First-principles data

rock-salt InSe (Fm-3m)
functional: LDA
cell volume per atom: 23.8 Å3/atom

ordered Cd0.5Hg0.5Te (P3m1), 2 + 2 superlattice
functional: Stillinger-Weber (force field)
arithmetic mean of the Voigt and Reuss shear moduli: 17.04 GPa
VRH Young's modulus: 45.08 GPa
Poisson's ratio νH in the Hill approximation: 0.323
vL (polycrystal): 3.058 km s⁻¹
transverse acoustic velocity vT in polycrystalline form: 1.563 km s⁻¹
Debye temperature from elastic constants: 161.2 K

ordered AgSbTe0.5Se0.5 (Pmc21), 1 + 1 superlattice
functional: LAK
remark: doubtful: it includes the strain energy of another functional's geometry
enthalpy of formation: -0.14 eV atom⁻¹

Ga2RuNiSc2 (Pmma), 1 + 1 superlattice
functional: GGA-PBEsol
enthalpy of formation: -0.62 eV atom⁻¹

ordered Hg0.75Zn0.25Se0.25S0.25Te0.5 (P3m1), 1 + 1 superlattice
functional: MACE-MPA-0+D3(BJ) (machine-learned potential)
enthalpy of formation: -0.21 eV atom⁻¹

NiMnS2 (P-4m2)
functional: optPBE-vdW
power reflection coefficient at 589 nm: 43.18 %
refractive index at 589 nm: 2.873
k at 589 nm: 2.286
refractive index at 193 nm: 1.458
k at 193 nm: 1.415

TiTaSi2 (Pmc21), 2 + 2 superlattice
functional: MS-B86bl
density of states within about 0.4 eV of the Fermi energy: 0.491 states/eV per atom

Fe3Ge (Pm-3n)
functional: GGA-PBEsol
density of states within about 0.4 eV of the Fermi energy: 0.748 states/eV per atom
spin polarization ratio near the Fermi energy: -10.88 %
highest spin magnetic moment among all atomic sites: 2.280 μB
MCA energy (positive for easy-axis anisotropy): 0.000 meV/atom
magnetocrystalline anisotropy constant K (K > 0 for an easy axis): 0.000 MJ/m³
orbital magnetic moment μL of the most magnetic species: 0.053 μB
measured: Fe3Ge (Pm-3m): ordered moment 2.2 μB (for Fe, magnetization and Mossbauer spectroscopy)